First-principles data

- P-gold monobromide, (001)-plane biaxial strain: +1.6%, cell clamped out of plane: PBE+D3(BJ) min. optical phonon freq. at Γ (imag. as negative) 19.96 cm⁻¹, ⟨ε<sub>∞</sub>⟩ 5.879, direction-averaged n(0) 2.425
- ordered Si<sub>0.5</sub>Ge<sub>0.25</sub>Sn<sub>0.25</sub> (Pmm2): GFN1-xTB (tight binding) min. optical phonon freq. at Γ (imag. as negative) 57.24 cm⁻¹
- rutile germania (P4<sub>2</sub>/mnm), -0.8% uniaxial strain parallel to [100]: DFT-PBEsol min. optical phonon freq. at Γ (imag. as negative) 151.0 cm⁻¹, ⟨ε<sub>∞</sub>⟩ 4.397, direction-averaged n(0) 2.097; vs measured: unstrained GeO2 (P42/mnm): electronic permittivity 4.4 (along c); unstrained GeO2 (crystalline, 6-coordinated Ge, P42/mnm): refractive index 2.016 (at 589 nm, mean over crystal directions if anisotropic)
- α-zirconium (P6<sub>3</sub>/mmc), (10-10) in-plane biaxial strain of +1.5%: EAM (force field) min. optical phonon freq. at Γ (imag. as negative) 84.69 cm⁻¹
- ordered Cs<sub>0.5</sub>Rb<sub>0.5</sub>F (P4/mmm): DFT-PBE min. optical phonon freq. at Γ (imag. as negative) 49.08 cm⁻¹, ⟨ε<sub>∞</sub>⟩ 2.180
- ordered Ta<sub>0.75</sub>Nb<sub>0.25</sub>C (Cmmm): PET-OMat-S (machine-learned potential) min. optical phonon freq. at Γ (imag. as negative) 81.44 cm⁻¹
- ordered Si<sub>0.5</sub>Ge<sub>0.5</sub> (P-3m1): revPBE min. optical phonon freq. at Γ (imag. as negative) 48.63 cm⁻¹
- tetragonal BaTiO3 (P4mm), +3% biaxial strain in the (100) plane: DFT (LDA) min. optical phonon freq. at Γ (imag. as negative) -233.0 cm⁻¹
- antiperovskite Ca<sub>3</sub>PbO, +1% uniaxial strain parallel to [110]: DFT-r2SCAN min. optical phonon freq. at Γ (imag. as negative) 94.08 cm⁻¹
- ordered Ge<sub>0.5</sub>Si<sub>0.5</sub>O<sub>2</sub> (Pmn2<sub>1</sub>), [001], [100] shear strain component = +4.5%: DFT-PBEsol min. optical phonon freq. at Γ (imag. as negative) 176.8 cm⁻¹
- CaCd<sub>2</sub>As<sub>2</sub> (P-3m1), (0001) in-plane biaxial strain of +3%: DFT-PBE min. optical phonon freq. at Γ (imag. as negative) 57.95 cm⁻¹
- InAlNSb (P3m1): DFT-PBE min. optical phonon freq. at Γ (imag. as negative) 61.57 cm⁻¹
- zinc germanium nitride (R3m), at p = 10 GPa: DFT-PBEsol min. optical phonon freq. at Γ (imag. as negative) 112.7 cm⁻¹
- lead(II) iodide, ultrathin sheet: DFT-PBE min. optical phonon freq. at Γ (imag. as negative) 53.08 cm⁻¹
- Sr<sub>3</sub>Nb<sub>2</sub>O<sub>8</sub> (R-3m): DFT-r2SCAN min. optical phonon freq. at Γ (imag. as negative) -104.1 cm⁻¹
- L10 NiFe (P4/mmm), +3.6% shear strain between [110] and [001]: DFT-PBEsol min. optical phonon freq. at Γ (imag. as negative) 206.9 cm⁻¹
- δ-tungsten carbide: BLYP min. optical phonon freq. at Γ (imag. as negative) 508.9 cm⁻¹
- In2AlNAs2 (Cm): PET-OMAD-S (machine-learned potential) min. optical phonon freq. at Γ (imag. as negative) 66.54 cm⁻¹
- rock-salt InN (Fm-3m), +1.6% biaxial strain in the (001) plane: DFT-PBEsol min. optical phonon freq. at Γ (imag. as negative) 211.8 cm⁻¹
- ordered Ge<sub>0.875</sub>Si<sub>0.125</sub> (Amm2), [001], [100] shear strain component = +6.75%: DFT-r2SCAN min. optical phonon freq. at Γ (imag. as negative) 62.62 cm⁻¹
- V4CN3 (Pmmm): MACE-MPA-0 (machine-learned potential) min. optical phonon freq. at Γ (imag. as negative) 31.55 cm⁻¹
- ordered Al<sub>0.75</sub>In<sub>0.25</sub>As (P-43m), -0.5% uniaxial strain parallel to [110]: DFT-PBE min. optical phonon freq. at Γ (imag. as negative) 68.19 cm⁻¹
- TiTaRu<sub>2</sub> (P4/mmm): DFT-PBEsol min. optical phonon freq. at Γ (imag. as negative) 129.0 cm⁻¹
- MgZnO2 (P-3m1), +1.2% uniaxial strain along [11-20]: PET-MAD-S 1.6 (machine-learned potential) min. optical phonon freq. at Γ (imag. as negative) 82.93 cm⁻¹
- gallium antimonide-I, -1.6% uniaxial strain parallel to [001]: DFT (LDA) min. optical phonon freq. at Γ (imag. as negative) 228.4 cm⁻¹
- CoAgAl (P3m1): EAM (force field) min. optical phonon freq. at Γ (imag. as negative) 89.33 cm⁻¹
- CuPt-ordered In<sub>0.5</sub>Al<sub>0.5</sub>P: GFN1-xTB (tight binding) min. optical phonon freq. at Γ (imag. as negative) 52.21 cm⁻¹
- InGa<sub>3</sub>Se<sub>2</sub>S<sub>2</sub> (P3m1), -1.5% uniaxial strain parallel to [1-100]: MACE-MPA-0+D3(BJ) (machine-learned potential) min. optical phonon freq. at Γ (imag. as negative) 24.58 cm⁻¹
- D022 NbGa<sub>3</sub>: DFT (LDA) min. optical phonon freq. at Γ (imag. as negative) 95.80 cm⁻¹
- GeV<sub>7</sub>C<sub>7</sub>Sn (P3m1): MACE-MPA-0 (machine-learned potential) min. optical phonon freq. at Γ (imag. as negative) 21.45 cm⁻¹
- copper indium diselenide (C2/m): PET-MAD-S 1.6 (machine-learned potential) (remark: doubtful) min. optical phonon freq. at Γ (imag. as negative) 49.31 cm⁻¹
- ordered Sc<sub>0.75</sub>Al<sub>0.25</sub>N (Pmmm): MACE-MPA-0 (machine-learned potential) min. optical phonon freq. at Γ (imag. as negative) -63.18 cm⁻¹